luzonite-type In0.75Ga0.25As (P-43m) by CHGNet 0.3.0 (machine-learned potential) -> volume 28.0 Å³ per atom
SnZnO3 (P2/c), (001) in-plane biaxial strain of -3% by DFT-PBE -> volume 11.2 Å³ per atom
Zn4Mg3O7 (Cm), Cm atomic arrangement with 43% mixed pairs by MACE-MPA-0 (machine-learned potential) -> volume 12.3 Å³ per atom
Ru5Hf2N7 (C2/m) by DFT-r2SCAN -> volume 10.2 Å³ per atom
ordered Ba0.5Sr0.5TiO3 (Cm), uniaxial strain ε = -1% along [010] by rigid-ion Morse (force field) (remark: doubtful) -> volume 12.4 Å³ per atom
RuHfSr2O6 (P4/mbm) by DFT (LDA) -> volume 12.2 Å³ per atom
Y2ScLaO6 (P3m1) by MACE-MPA-0 (machine-learned potential) -> volume 13.9 Å³ per atom
Th2FeS5 (C2/c), spins ferromagnetic by DFT-PBEsol -> volume 20.3 Å³ per atom
SnZrS4 (Pc) by SevenNet-l3i5 (machine-learned potential) -> volume 21.2 Å³ per atom
Ta4GeC3 (P-43m), +1.5% uniaxial strain along [001] by vdW-DF -> volume 16.9 Å³ per atom
CoAs (Cmc21) by vdW-DF2 -> volume 15.5 Å³ per atom; vs observed: CoAs (Cmcm): volume = 13.43 Å³/atom (diffraction)
In2MnFeO6 (P-6m2), +3% biaxial strain in the (0001) plane by DFT-PBEsol -> volume 12.0 Å³ per atom
ZnMg2N2 (I4/mmm) by DFT-PBE -> volume 12.2 Å³ per atom
SnZrPb2O6 (Pmm2) by SevenNet-l3i5 (machine-learned potential) -> volume 14.7 Å³ per atom
Bi2Mg2Ca (P-3m1) by PET-OMAD-S (machine-learned potential) -> volume 29.4 Å³ per atom; vs observed: volume = 29.57 Å³/atom (173 K, diffraction)
AlNiLa2O6 (P4/mmm) by MACE-MPA-0 (machine-learned potential) -> volume 11.4 Å³ per atom